First-principles data

Q: What does PBEsol give for a vanadium substitutional on hafnium in Hf2GeSiTe2 in #115 (1 in 8)?
A: The lattice constant a is 3.655 Å, the lattice constant c is 9.448 Å, the mean distance from the doped site to its 8 nearest neighbours is 2.736 Å and the change in volume per atom is 0.548 %.

Task: estimate the vdW-DF-C09 result for a tungsten substitutional on niobium in TiNbSi4 in #22 (1 in 6) (remark: doubtful: it includes the strain energy of another functional's geometry).
Answer: substitution energy 0.84 eV

Measurements on bulk MgTe (β, wurtzite, P63mc) find a band gap of 3.49 eV (direct).
Q: What does HSE06 give for wurtzite magnesium telluride (11-20) in #186 (16.0 Å film)?
A: The calculated smallest direct gap is 3.407 eV.

In experiments on AlAs (F-43m), the ionisation energy is 6 eV.
Task: estimate the PBE result for WZ aluminium arsenide (11-20) (4.0 Å film).
Answer: ionization energy 5.70 eV

Task: estimate the vdW-DF-C09 result for IrSi2 (111) in #225 (6.6 Å film).
Answer: density of states within about 0.2 eV of the Fermi level 0.507 states/eV per atom

Task: estimate the revPBE result for the (100) surface of PtNiSi2 in Pmn21 (7.0 Å film).
Answer: work function 4.62 eV

Q: What does PBE give for a neutral Sn vacancy (site 2 of 2) in MgZnSn2O6 in R3 (40-atom cell)?
A: The net spin moment of the cell is 4 μB and the largest spin moment on one atom is 0.490 μB.

Task: estimate the PBEsol result for the (101) surface of Fe2B in I4/mcm (8.0 Å film).
Answer: density of states within about 0.2 eV of the Fermi level 0.794 states/eV per atom, spin polarisation near the Fermi level -27.39 % and largest spin moment on one atom 2.324 μB

Task: estimate the PET-OMat-S (machine-learned potential) result for a neutral vacant aluminum site (next to 6 Al, 1 Cd and 3 Cu) in Cu3CdAl8 in #65 (24-atom cell, from the pure elements).
Answer: formation energy 0.77 eV

Task: estimate the optB88-vdW result for a neutral boron interstitial in α-elemental boron (48-atom cell, from the pure elements) (remark: doubtful: it includes the strain energy of another functional's geometry).
Answer: formation energy 5.26 eV

Task: estimate the AM05 result for K2TaNbO6 in #123.
Answer: formation energy -2.56 eV per atom

Q: What does r²SCAN+D3(BJ) give for Li8BC7 in Fmm2 (close pair) (remark: doubtful: it includes the strain energy of another functional's geometry)?
A: The interaction energy of the pair (negative for attraction) is -0.672 eV.

Q: What does PBE give for a vanadium substitutional on tungsten in WO3 (tungstic oxide) in #113 (1 in 8)?
A: The lattice constant a is 7.593 Å, the lattice constant c is 3.951 Å, the mean distance from the doped site to its 6 nearest neighbours is 1.923 Å and the change in volume per atom is -0.774 %.

Task: estimate the PBEsol result for ordered Sc0.6Al0.4N in #12.
Answer: bulk modulus 221 GPa

Task: estimate the r²SCAN+D3(BJ) result for SnSSe in #11.
Answer: volume 24.7 Å³ per atom

In the lab, bulk HfN (Fm-3m) shows a band gap of 0 eV (a metal, no gap).
Q: What does WC give for B1 hafnium mononitride (001) (6.8 Å film)?
A: The calculated band gap is 0.00 eV.

Q: What does PET-OMAD-S (machine-learned potential) give for B12P6As3BiSb2 in #6?
A: The formation energy is -0.01 eV per atom.

Task: estimate the EAM (force field) result for TiMo3Fe8 in P3m1.
Answer: volume 13.2 Å³ per atom

Measurements on PbZr0.5Ti0.5O3 (alloy, P4mm) find a refractive index of 2.54 (film, ellipsometry at 633 nm). Measurements on PbZr0.5Ti0.5O3 (perovskite, P4mm) find an electronic permittivity of 5.64 (film, spectroscopic ellipsometry).
Task: estimate the PBE result for Pb2ZrTiO6 (lead zirconate titanate 50/50) in #38.
Answer: lowest optical phonon at the zone centre (negative if imaginary) 45.34 cm⁻¹, mean electronic relative permittivity 6.049 and long-wavelength refractive index (mean over directions) 2.459

Task: estimate the RPBE result for an isolated sheet of BN (boron nitride).
Answer: ionization energy 5.62 eV

Task: estimate the RPBE result for a (001)-oriented film of HfO2 (hafnium dioxide) (about 8 Å thick).
Answer: calculated band gap 3.15 eV

Task: estimate the PBE result for ordered Al0.5In0.5 in #123.
Answer: volume 22.3 Å³ per atom

Task: estimate the r²SCAN+D3(BJ) result for wurtzite aluminium phosphide (10-10) in #186 (16.7 Å film) (remark: doubtful: it includes the strain energy of another functional's geometry).
Answer: surface energy 1.06 J/m²

Q: What does PBE give for MgZnSSe (11-20) in #156 (6.1 Å film)?
A: The ionization energy is 6.03 eV.